DFT results

VTaO₅ in Pnma
functional: DFT-HSE06
computed minimum direct energy gap: 3.57 eV

chalcopyrite MgSiAs2 in I-42d
functional: HSE06+D3
computed minimum direct energy gap: 1.68 eV
bandgap calculated with spin–orbit coupling (SOC): 1.64 eV
mass density: 3.74 g/cm3
energy above the convex hull of competing phases: -5 meV/atom
expt.: band gap 1.83 eV

SnZnS₂Cl₂ in P3̄m1
functional: DFT-HSE06
computed minimum direct energy gap: 2.79 eV
bandgap calculated with spin–orbit coupling (SOC): 2.46 eV

CeTh3O8 in C2/m
functional: DFT-HSE06
computed minimum direct energy gap: 3.55 eV